According to HSE06+D3(BJ), ordered HfS1.75Te0.25 (space group Pm) has a ΔEf of -1.8 eV per atom.
At the r2SCAN+rVV10 level, B3 MgTe shows an average volume per atom of 33 A^3/atom. Measurements on MgTe (P63mc) find a volume of 33.00 Å³/atom (diffraction).